Simulation summary

When BaAgSe2O6 in #15 is calculated with DFT (r2SCAN), the electron effective mass is 8.60 electron masses.
We ran r²SCAN+rVV10 on In2Mg2SeS4 in #164 and found that its volume is 22.9 Å³ per atom.
When Zn3Y in #63 is calculated with DFT (r2SCAN), the unscreened plasma energy of free electrons is 4.90 eV, the least unscreened plasma energy over polarisations is 4.15 eV, the lowest plasmon is 13.42 eV, the plasmonic quality −ε1/ε2 at 633 nm is 0.81, the sunlight absorbed by an opaque piece is 32 % and the daylight through a 10 nm film is 34 %.
When Sn3Au4CuSr2 in #115 is calculated with DFT (r2SCAN), the states at the Fermi level is 0.33 per eV per atom.
When NiRb2Br4Cl2 in #139 is calculated with r²SCAN+U+rVV10, the resistivity times mean free path along worst axis is 397 ×10⁻¹⁶ Ω m² and the spin polarisation of current is 63 %.
We ran DFT (r2SCAN) on Zn5PdSr6 in #65 and found that its colour CIELAB (L*) is 76, its colour CIELAB (a*) is 1, its colour CIELAB (b*) is -2 and its colour CIELAB (C*) is 2.
When C20H16Cl2O4 in #2 is calculated with r²SCAN+rVV10, the volume is 9.9 Å³ per atom. Experimentally, it has a volume of 10.60 Å³/atom (296 K, diffraction).
We ran r²SCAN+U on MnIn(BO3)2 in P-1 and found that its quadrupole coupling size (In) is 187 MHz, its highest NQR line (In) is 31.1 MHz, its field gradient Vzz (B) is 2.75 ×10²¹ V/m², its field gradient's asymmetry (B) is 0.17, its quadrupole coupling size (B) is 2.70 MHz and its highest NQR line (B) is 1.36 MHz.